Calculated properties

When tetragonal AsFrNa2S4 (I-42m, #121) (+1.5% biaxial strain in the (100) plane) is calculated with r²SCAN, the V/N is 29.7 Å3/atom.

We ran PBEsol on cubic TiVZn4 (F-43m, #216) (remark: not the ground state) and found that its lowest zone-center optical phonon frequency (negative if imaginary) is 84.06 cm-1.

When triclinic AlGaMgS2Te2 (P1, #1) is calculated with SevenNet-0 (machine-learned potential), the bulk modulus B is 29 GPa.

When Ca2ZnNi2 (Immm) (+1.6% biaxial strain in the (100) plane) is calculated with PBEsol (remark: without LO-TO splitting), the highest Γ-point phonon frequency is 223 cm-1.

We ran MS0 on tetragonal CuIrNi (I4mm, #107) (at 10 GPa) and found that its density of states within about 0.2 eV of the Fermi energy is 1.103 states/eV per atom and its average v_F is 3.201 10⁵ m/s.

When orthorhombic Ga2SeTe2 (Imm2, #44) (at 8 GPa) is calculated with HSE06, the theoretical lowest direct band-gap energy E_dir is 1.484 eV. Experimentally, Ga2SeTe2 (defect zincblende with ordered vacancy planes, F-43m) at ambient pressure has a band gap of 1.22 eV (optical transmission and reflectance).

When orthorhombic lutetium oxyfluoride (LuOF) (Pnma, #62) is calculated with PET-OMAD-S (machine-learned potential) (remark: doubtful: it relaxed to a cell whose proportions differ from the given one's by over 8%; without LO-TO splitting), the highest Γ-point phonon frequency is 477 cm-1.

We ran MACE-MPA-0 (machine-learned potential) on tetragonal Ca3GaHg2 (P4/mmm, #123) (on the lattice of Ca3Ag2Ga) (remark: without LO-TO splitting) and found that its highest Γ-point phonon frequency is 169 cm-1.